DFT results

When CsSnCl3 (cubic perovskite, Pm-3m) is measured, the band gap is 2.83 eV (powder, 300 K, UV-visible diffuse reflectance). When CsSnCl3 (space group Pnma, No. 62) is calculated with HSE06, the computed bandgap energy is 1.82 eV.
We ran r2SCAN on Ac3AlTe6 (space group P2_12_12, No. 18) and found that its volume is 35.8 Å³ per atom.
When Be(HCO3)2 (space group C2/c) is calculated with r2SCAN+rVV10, the mass per unit volume is 2.19 g/cm³, the energy relative to competing phases is 16 meV/atom and the cohesive energy is 5.31 eV/atom.
We ran r2SCAN on PbLu15Ti16O56 (space group Cm, No. 8) and found that its formation enthalpy is -3.51 eV/atom.
When SrSnF6 (space group P-31c, No. 163) is calculated with r2SCAN (remark: or more), the hole effective mass in the heaviest direction is 50 mₑ.
When the (211) face of Ga4GeSb2Te (space group I-42m, No. 121) is calculated with r2SCAN+rVV10, the surface energy is 0.77 J m-2.
Experiment gives BaAl2O4 (hexagonal, P63) a formation enthalpy of -2324.2 kJ/mol (298 K). When hexagonal BaAl2O4 (space group P6_3, No. 173) is calculated with r2SCAN, the formation enthalpy is -3.34 eV/atom.
We ran r2SCAN+rVV10 on La3SbTe3 (space group P213) and found that its formation enthalpy is -1.80 eV/atom.
We ran DD-r2SCANH with spin-orbit coupling on YSbCl3 (space group P-3, No. 147) and found that its computed bandgap energy is 1.76 eV.
We ran r2SCAN on the (110) face of Na3Ge3TaSi2O14 (space group P1, No. 1) and found that its surface energy is 1.15 J m-2.
We ran PBEsol on the (10-11) face of Y5Ge3C (space group P6_3/mcm, No. 193) and found that its electron work function is 2.88 eV.
When Cu2Ti6O13 (space group C2/m) is calculated with r2SCAN, the G is 37 GPa and the Young's modulus of elasticity is 105 GPa.
We ran r2SCAN+rVV10 on CuV2O6 (space group Cmce) and found that its volume is 11.5 Å³ per atom.
We ran r2SCAN on AgHgVO4 (space group C2/c, No. 15) and found that its G is 11 GPa and its Young's modulus of elasticity is 31 GPa.
When VFeSn (space group F-43m, No. 216) is calculated with r2SCAN, the formation enthalpy is 0.07 eV/atom.
We ran rev-vdW-DF2 on Pt2Br3F5 (space group P-1, No. 2) and found that its magnetic moment is 0.00 μB per atom.
We ran HSE06 on Gd2Pd2O7 (space group Fd-3m, No. 227) and found that its formation enthalpy is -1.88 eV/atom.
When La2BeO4 (space group I4/mmm) is calculated with r2SCAN, the G is 92 GPa and the Young's modulus of elasticity is 236 GPa.
When BiNb2S4 (space group C2) is calculated with r2SCAN+rVV10, the mass per unit volume is 5.72 g/cm³, the energy relative to competing phases is 0 meV/atom, the cohesive energy is 5.17 eV/atom and the DOS at the Fermi level is 0.22 per eV per atom.
We ran r2SCAN+rVV10 on the (213) face of PtCuZn2 (space group I4/mmm, No. 139) and found that its surface energy is 1.68 J m-2.
When the (11-20) face of Te2Se (space group P6_3mc, No. 186) is calculated with RPBE, the H adsorption energy (RPBE) is 0.37 eV.
We ran r2SCAN on Yb2MgMnCo4Ni (space group Imma, No. 74) and found that its G is 43 GPa and its Young's modulus of elasticity is 112 GPa.
We ran r2SCAN on Ba2SrO3 (space group Immm, No. 71) and found that its bulk modulus K is 80 GPa.
We ran r2SCAN on CaIn2S4 (space group Cccm) and found that its formation enthalpy is -1.21 eV/atom.
We ran r2SCAN on Tl3Ga9O2S13 (space group P-6) and found that its mass per unit volume is 4.68 g/cm³, its energy relative to competing phases is 7 meV/atom and its cohesive energy is 3.78 eV/atom.
When Ga2Ge2AsTe (space group R-3m, No. 166) is calculated with r2SCAN+rVV10, the formation enthalpy is -0.27 eV/atom.
We ran r2SCAN+rVV10 on KAgSnTe2 (space group Pnma, No. 62) and found that its mass per unit volume is 5.54 g/cm³, its energy relative to competing phases is 22 meV/atom and its cohesive energy is 3.03 eV/atom.
We ran PBEsol on SrLaNiCuGe2N2 (space group Pmm2, No. 25) and found that its magnetic moment is 0.00 μB per atom.
We ran r2SCAN on PdCu4ZnSb (space group P4/nmm) and found that its volume is 14.1 Å³ per atom.
When a neutral missing Se atom (VSe) in Ca8Ga2As2Se7 (space group P-3m1, No. 164) is calculated with r2SCAN+rVV10, the net magnetic moment of the vacancy supercell relative to the pristine supercell is 0.00 μB.
We ran r2SCAN on Ta2VN5 (space group Cmcm, No. 63) and found that its formation enthalpy is -1.02 eV/atom.
When BeSiP2 (space group I-42d, No. 122) is calculated with r2SCAN, the volume is 16.7 Å³ per atom.